First-principles data

At the r²SCAN+D3(BJ) level, rutile-type iridium oxide shows a ΔH_f of -0.95 eV per atom. As measured, it has a formation enthalpy of -243 kJ/mol (298 K, Barin thermochemical tables).
At the PET-MAD-S 1.6 (machine-learned potential) level, tetragonal Zr2ZnAl (space group I4/mmm) shows a ΔH_f of -0.42 eV per atom.
According to DFT-LDA, tetragonal ZnHgSn2As4 (space group I-4) has a ΔH_f of -0.07 eV per atom.
At the DFT-LDA level, orthorhombic Ni5Si (space group Cmmm) shows a ΔH_f of -0.36 eV per atom.
According to r²SCAN+rVV10, trigonal Ga5In3As8 (space group P3m1) has a ΔH_f of -0.37 eV per atom.
According to revTPSS, monoclinic CsZnInBr4Cl2 (space group C2) (remark: doubtful: it includes the strain energy of another functional's geometry) has a ΔH_f of -1.23 eV per atom.
According to r²SCAN+SOC, Ca2SnSiAs4 (space group I-4) (remark: doubtful: it includes the strain energy of another functional's geometry) has a ΔH_f of -0.65 eV per atom.
According to GAM, cubic Ti3AlC (space group Pm-3m) has a ΔH_f of -0.35 eV per atom.
According to rVV10, monoclinic Cu2SbPS8 (space group C2) has a ΔH_f of -0.15 eV per atom.
According to MS2, Ti4GaSi (space group I422) (remark: doubtful: it includes the strain energy of another functional's geometry) has a ΔH_f of -0.50 eV per atom.
At the r2SCAN meta-GGA level, cubic OsPdSb (space group F-43m) shows a ΔH_f of 0.31 eV per atom.
At the DFT (PBEsol) level, LaAgO3 (space group Ama2) shows a ΔH_f of -1.87 eV per atom.
At the DFT-LDA level, AlB2N2P (space group I-4m2) shows a ΔH_f of -0.82 eV per atom.
According to DFT-LDA, rhombohedral CsSnSb (space group R3m) has a ΔH_f of -0.37 eV per atom.
According to BEEF-vdW, cubic LiTiPdIn (space group F-43m) has a ΔH_f of -0.40 eV per atom.
According to HSE06 hybrid DFT, GaTlF6 (space group R-3) has a ΔH_f of -2.32 eV per atom.